Benchmark for ThPb3 (Pm-3m)

Volume: measured: 28.68 Å³/atom (diffraction); 28.61 Å³/atom (diffraction) | calculated: SevenNet-0 (machine-learned potential) 29.89 Å³/atom; r2SCAN+SOC 29.21 Å³/atom; r2SCAN+rVV10 28.76 Å³/atom; r2SCAN meta-GGA 29.31 Å³/atom; DFT (PBE) 29.82 Å³/atom; DFT (PBEsol) 28.3 Å³/atom
Lattice constant a: measured: 4.859 Å (diffraction); 4.853 Å (L1_2); 4.856 Å (L12, 298 K, X-ray powder diffraction); 4.855 Å (diffraction) | calculated: r2SCAN meta-GGA 4.895 Å
Band gap: measured: 0 eV (a metal, no gap) | calculated: AM05+SOC 0.00 eV; DFT (PBEsol) 0.00 eV; DFT (PBE) 0.00 eV; r2SCAN+SOC 0.00 eV; r2SCAN meta-GGA 0.00 eV; r2SCAN+rVV10 0.00 eV
Superconducting temperature: measured: 5.5 K (L1_2) | calculated: isotropic Eliashberg theory in r2SCAN 3.9 K; anisotropic Eliashberg theory in r2SCAN 3.9 K
Density: measured: 12.38 g/cm³ (L12, 298 K, X-ray powder diffraction); 12.31 g/cm³ (L12, X-ray density, X-ray powder diffraction) | calculated: r2SCAN meta-GGA 12.09 g/cm³; r2SCAN+rVV10 12.32 g/cm³; DFT (PBE) 11.89 g/cm³